Simulation summary

formula, space group, system, method, average volume per atom [A^3/atom], lab value
TbRhSb, "Pnma, No. 62", -, r²SCAN, 21.2, -
Pb5Sn4Te10, "C2/m, No. 12", -, GGA-PBEsol, 32.6, -
Rb2CdO2, "Pbcn, No. 60", -, r²SCAN, 21.2, -
alpha-strontium bromide, -, -, r2SCAN+rVV10, 31.6, volume = 32.22 Å³/atom (diffraction)
CsHf3ZrN5, "Pm, No. 6", no spin, r2SCAN+rVV10, 18.2, -
rhodium monotelluride (RhTe), "R-3m, No. 166", -, r²SCAN, 22.4, RhTe (P63/mmc): volume = 19.51 Å³/atom (diffraction)
Y2RuAl, "Fm-3m, No. 225", -, r²SCAN, 21.5, -
BeZnPoTe, Pmc21, -, r2SCAN+rVV10, 26.5, -